DFT results

CaRhPtGa2 (P4/nmm) by vdW-DF-cx -> calculated E_gap 0.00 eV
Ga1 La1 Rh1, (10-10)-cut slab, thickness t ≈ 12 Å (ordered-cell indices), Y substitution at the outermost La sites by HSE12s -> calculated E_gap 0.00 eV
monoclinic Hf2 Pt3 S7 Se3 (Cm, monoclinic) by HSE06+D3(BJ) -> calculated E_gap 1.31 eV
Ca2PbI6 (P-31m), sheet, 1 layer by HISS+SOC -> calculated E_gap 3.73 eV
trigonal Au2 Cu3 In1 Sn6(10-10) surface (P-3m1, trigonal), film thickness 11.2 Å by HSE06 -> calculated E_gap 0.00 eV
tetragonal lithium gallium disulfide (I-42d, tetragonal) by HSE06 -> calculated E_gap 4.28 eV; vs measured: LiGaS2 (Pna21): band gap 4.15 eV
tetragonal Ga1 Ni1 Zr4 (I422, tetragonal) by HSE06 -> calculated E_gap 0.00 eV
Ir3Pt (I4/mmm), (100) surface, 3.8 Å film by r²SCAN+SOC -> calculated E_gap 0.00 eV
AlInGa3P5 (Cm) by HSE06 -> calculated E_gap 2.24 eV
orthorhombic Al5 Cu2 Ir2 Ni1(010) surface (Amm2, orthorhombic), film thickness 4.2 Å by HISS -> calculated E_gap 0.00 eV
tetragonal Ga2 Ni5 Sb1(100) surface (I4/mmm, tetragonal), film thickness 3.7 Å by PBEsol -> calculated E_gap 0.00 eV
monoclinic Ni7 Pt5(001) surface (C2/m, monoclinic), film thickness 5.5 Å by HISS -> calculated E_gap 0.00 eV
orthorhombic Ir2 Si1 Zr1(001) surface (Cmcm, orthorhombic), film thickness 6.9 Å by HSE06 -> calculated E_gap 0.00 eV
ZnO2 (Pa-3), (001) surface, 9.8 Å film by HSE06 -> calculated E_gap 3.92 eV; vs measured: ZnO2 (Pa-3): band gap 4.5 eV (nanostructure, optical measurement)
Sr4Ag (Fdd2), (010) surface, 11.3 Å film by HSE06 -> calculated E_gap 0.00 eV
CsRbO (R3m) by HSE06 -> calculated E_gap 1.68 eV
tetragonal Cu8 Ge2 La4 P1 Sb5 (I-42m, tetragonal) by PBEsol -> calculated E_gap 0.00 eV
monoclinic Nb2 Pd1 Te6 (C2/m, monoclinic), ultrathin sheet, layer count 2 by HSE06+D3(BJ) -> calculated E_gap 0.00 eV
tetragonal Pd2 Sr1 Zr1 (P4/mmm, tetragonal) by HSE06 -> calculated E_gap 0.00 eV
tetragonal Ag1 Ba4 In1(101) surface (P4/mmm, tetragonal), film thickness 7.9 Å by HSE06 -> calculated E_gap 0.00 eV
rhombohedral Ca1 Mg1 P2 Te6 (R3, rhombohedral) by PBE0 -> calculated E_gap 2.73 eV
β-SrHN(010) surface, film thickness 5.8 Å by HSE06 -> calculated E_gap 1.55 eV
tetragonal Cr4 Fe1 Nb5(110) surface (P4/mmm, tetragonal), film thickness 4.3 Å by HSE03 -> calculated E_gap 0.00 eV
double perovskite La2ZnPtO6(010) surface, film thickness 11.4 Å by HSE06 -> calculated E_gap 1.94 eV
orthorhombic ordered Mg0.5Zn0.5Se(110) surface (Pna2_1, orthorhombic), film thickness 10.7 Å by HSE06 -> calculated E_gap 2.89 eV
monoclinic Bi1 Fe1 O6 Pb2(010) surface (C2/m, monoclinic), film thickness 5.7 Å by HSE06 (remark: not the ground state) -> calculated E_gap 2.34 eV
monoclinic Nb4 Pd3 Pt9 (Cm, monoclinic) by BEEF-vdW -> calculated E_gap 0.00 eV
monoclinic Br3 Cs1 Zn1 (C2/m, monoclinic) by HSE06 -> calculated E_gap 5.06 eV
Ir2CoZn (R3m), (11-20) surface, 8.1 Å film by HSE06 -> calculated E_gap 0.00 eV
triclinic Bi2 O5 Rb2 (P1, triclinic) by GW (G0W0 from r²SCAN) (remark: doubtful: the cells may differ in a second way, such as a distortion that only some of them made, so their differences needn't come from the stated change) -> calculated E_gap 3.73 eV
Y2SbTe (P4/mmm), (110) surface, 15.3 Å film by HSE06 -> calculated E_gap 0.00 eV
trigonal Br6 Ge1 Sc1 Tl1(11-20) surface (P312, trigonal), film thickness 3.5 Å by HSE06 -> calculated E_gap 3.54 eV